Compound & Symmetry & Case & Functional & Remark & Result & expt. \\
\hline
GdYIr3Ga & R3m & - & DFT-r2SCAN & without LO-TO splitting & highest zone-center phonon 267 cm-1 & - \\
tetragonal zirconium oxysulfide & P4/nmm & - & DFT-PBEsol & - & volume 13.4 Å³/atom & ZrOS (P213): volume = 15.40 Å³/atom (diffraction) \\
zirconium tantalum niobium nitride (ZrTaNb$_4$N$_6$) & P-6m2 & - & DFT-r2SCAN & - & resistivity at 300 K 32.3 μΩ cm & - \\
K3LuBi2O8 & P-3m1 & - & r²SCAN+D3(BJ)-ATM & - & hole mass (harmonic mean over directions) 0.916 m_e & - \\
Al6P3As2Sb & P3m1 & - & DFT-r2SCAN & - & hole mass (harmonic mean over directions) 0.292 m_e & - \\
Ta3VPd4 & I4mm & - & DFT-PBEsol & - & density of states within about 0.4 eV of the Fermi level 0.767 states/eV per atom; shear modulus (Hill average) 51.40 GPa; Young's modulus (Hill average) 143.1 GPa; highest zone-centre vibration of the computed cell 231.0 cm⁻¹; energy of mixing from TaPd and VPd in the P4/nmm structure 18.62 meV/atom; Poisson's ratio (Hill average) 0.392 & - \\
lithium lutetium ruthenium hydride (LiLuRuH$_6$) & F-43m & - & HLE16 & - & mean electronic relative permittivity 5.144; long-wavelength refractive index (mean over directions) 2.268; birefringence (extraordinary less ordinary index) 0.000 & - \\
LaLiAuAg & R3m & on the lattice of LaPdAuAg & DFT-PBEsol & doubtful: two programs disagree under PBEsol & resistivity times mean free path, ρλ (along c) 22.86 10⁻¹⁶ Ω m² & - \\
AgLa2Y & P4/mmm & - & OFR2 & - & volume 29.6 Å³/atom & - \\
MgIn2SnAs4 & I-42m & at 2 GPa & DFT-HSE06 & - & computed band gap 1.03 eV & - \\
orthorhombic calcium metagermanate perovskite & - & biaxial ε$_∥$ = -2.25%, (100) plane & HISS & - & computed smallest direct gap 5.381 eV & - \\
MgScSn2 & P4/mmm & - & DFT-PBEsol & - & formation energy -0.46 eV/atom & - \\
Ba$_4$BiOSb & I4mm & - & SevenNet-0 (machine-learned potential) & - & bulk modulus 31 GPa & - \\
La2YGa & P4/mmm & on the lattice of La2YSn & HSE12+SOC & doubtful & density of states within about 0.2 eV of the Fermi level 0.693 states/eV per atom & - \\
palladium platinum silver sulfide (Pd$_3$PtAg$_2$S$_6$) & P-3m1 & - & DFT-PBEsol & - & volume 17.8 Å³/atom & - \\
Ta-V compound TaV$_5$ & C2/m & - & DFT-r2SCAN & - & density of states within about 0.4 eV of the Fermi level 1.541 states/eV per atom; highest zone-centre vibration of the computed cell 260.6 cm⁻¹ & - \\